First-principles data

We ran MACE-MPA-0 (machine-learned potential) on SnZnSe2 (R-3m) and found that its elastic stiffness coefficient c44 is 25.13 GPa, its ν_VRH is 0.364, its polycrystalline longitudinal sound velocity is 3.636 km s⁻¹, its v_t (polycrystal) is 1.683 km s⁻¹ and its Debye temperature (elastic) is 197.4 K.

We ran PET-OMAD-S (machine-learned potential) on Ga7N4As3 (R3m) and found that its elastic stiffness coefficient c44 is 47.34 GPa, its ν_VRH is 0.318, its H_V (empirical estimate) is 6.371 GPa, its polycrystalline longitudinal sound velocity is 5.222 km s⁻¹, its v_t (polycrystal) is 2.697 km s⁻¹ and its Debye temperature (elastic) is 358.9 K.

When ZrMoN2 (P-6m2) is calculated with MACE-MPA-0 (machine-learned potential), the elastic stiffness coefficient c44 is 39.73 GPa.

When Pb5SSe4 (I4/mmm) is calculated with GFN1-xTB (tight binding), the elastic stiffness coefficient c44 is 16.43 GPa, the ν_VRH is 0.295, the polycrystalline longitudinal sound velocity is 4.236 km s⁻¹, the v_t (polycrystal) is 2.285 km s⁻¹ and the Debye temperature (elastic) is 258.4 K.

We ran Stillinger-Weber (force field) on Zn2HgTe3 (I-4m2) and found that its elastic stiffness coefficient c44 is 19.51 GPa, its ν_VRH is 0.337, its polycrystalline longitudinal sound velocity is 3.308 km s⁻¹, its v_t (polycrystal) is 1.641 km s⁻¹ and its Debye temperature (elastic) is 176.3 K.

When TiSiC2 (R3m) is calculated with PET-OMat-S (machine-learned potential), the elastic stiffness coefficient c44 is 30.18 GPa, the ν_VRH is 0.328, the polycrystalline longitudinal sound velocity is 8.666 km s⁻¹, the v_t (polycrystal) is 4.382 km s⁻¹ and the Debye temperature (elastic) is 640.1 K.

When CsYCr2O6 (P4/mmm) is calculated with PET-OMat-S (machine-learned potential), the elastic stiffness coefficient c44 is 73.41 GPa.

We ran SevenNet-0 (machine-learned potential) on Al6P5As (R3) and found that its elastic stiffness coefficient c44 is 29.88 GPa.

We ran PET-OMat-S (machine-learned potential) on CoRu3AgCd3 (P4mm) and found that its elastic stiffness coefficient c44 is 46.74 GPa.

We ran LDA on Au (Fm-3m) and found that its elastic stiffness coefficient c44 is 51.95 GPa, its ν_VRH is 0.439, its polycrystalline longitudinal sound velocity is 3.396 km s⁻¹, its v_t (polycrystal) is 1.117 km s⁻¹ and its Debye temperature (elastic) is 147.8 K. Experimentally, it has a C44 of 41.5 GPa (fcc, single crystal, 298 K, adiabatic), a Poisson's ratio of 0.44 (fcc), a longitudinal speed of sound of 3281 m/s (fcc, 293 K), a transverse speed of sound of 1.2 km/s (polycrystal, 295 K) and a Debye temperature of 170 K (fcc).

When Zr5Al2C3 (R-3m) is calculated with SevenNet-l3i5 (machine-learned potential), the elastic stiffness coefficient c44 is 75.04 GPa, the ν_VRH is 0.262, the polycrystalline longitudinal sound velocity is 6.462 km s⁻¹, the v_t (polycrystal) is 3.670 km s⁻¹ and the Debye temperature (elastic) is 475.5 K.

When rutile-type SiO2 is calculated with rigid-ion Morse (force field), the elastic stiffness coefficient c44 is 129.3 GPa, the ν_VRH is 0.291, the polycrystalline longitudinal sound velocity is 11.09 km s⁻¹, the v_t (polycrystal) is 6.025 km s⁻¹ and the Debye temperature (elastic) is 986.3 K. When it is measured, the C44 is 252 GPa (stishovite (rutile structure), 298 K), the Poisson's ratio is 0.217 (single crystal, Hill average of measured single-crystal constants), the longitudinal speed of sound is 11.78 km/s (stishovite, polycrystal, 298 K, ultrasonic interferometry), the transverse speed of sound is 7.36 km/s (stishovite, 298 K, isotropic average from elastic moduli) and the Debye temperature is 1217 K (stishovite, 298 K, from elastic constants, from room-temperature elastic moduli).